Calculated properties

Crystal & Symmetry & Method & Remark & Volume per atom [A^3/atom] & expt. \\
\hline
Au₅Fe & C2/m, no. 12 & GGA-PBEsol & - & 16.3 & - \\
CSi₇ & C2/m, no. 12 & GGA-PBEsol & - & 18.5 & - \\
Au₅Ta & C2/m, no. 12 & MACE-MPA-0 (machine-learned potential) & - & 18.0 & - \\
TiMoC2 & R-3m & GGA-PBEsol & - & 9.9 & - \\
MoO3 & Cc & r²SCAN & doubtful & 13.4 & MoO3 (Pnma): volume = 12.69 Å³/atom (diffraction) \\
Ba2LiAgCu2As4 & P-4m2 & HSE & - & 21.2 & - \\
MnCaSb₂ & P4/nmm, no. 129 & CHGNet 0.3.0 (machine-learned potential) & not the ground state & 25.5 & - \\
Ir₅Fe & Cm, no. 8 & r²SCAN & - & 14.0 & - \\
Mg₅CdTe₆ & Cm, no. 8 & r²SCAN & - & 34.0 & - \\
AgScGe & P6̄2m, no. 189 & r2SCAN+SOC & - & 18.4 & - \\
Al₃CrLa₂ & P6₃/mmc, no. 194 & r²SCAN & - & 22.5 & - \\
Cu2CoRhAl7 & C2 & GGA-PBEsol & - & 13.7 & - \\
ordered PtS₀.₅Se₁.₅ & Pm, no. 6 & HSE06+D3 & - & 20.3 & - \\
GaNi₂Si & P4/mmm, no. 123 & GGA-PBEsol & - & 11.4 & - \\
Cd2ZnS2Te & Imm2 & GGA-PBEsol & - & 25.6 & - \\
Sb₂InS₄Cl & P1̄, no. 2 & r²SCAN & - & 24.2 & Sb2InS4Cl (C2/m): volume = 24.32 Å³/atom (293 K, diffraction) \\
CuHfSc & I4mm, no. 107 & PET-MAD-S 1.6 (machine-learned potential) & - & 18.9 & - \\
AuMgBa & P4/nmm, no. 129 & GGA-PBEsol & - & 28.8 & - \\
Ta2Cr3Fe & R-3m & SevenNet-0 (machine-learned potential) & - & 13.7 & - \\
GaAuZr & P6₃mc, no. 186 & r²SCAN & - & 18.6 & - \\
Cu2SiO3 & Cmc21 & r²SCAN & doubtful: it relaxed to a cell whose proportions differ from the given one's by over 8% & 11.9 & - \\
AlTi & I4₁/amd, no. 141 & r²SCAN & - & 16.2 & - \\
Ni₃PdCo & R3m, no. 160 & EAM (force field) & - & 11.9 & - \\
In₂CoNi₂ & P3̄m1, no. 164 & r²SCAN & - & 15.9 & - \\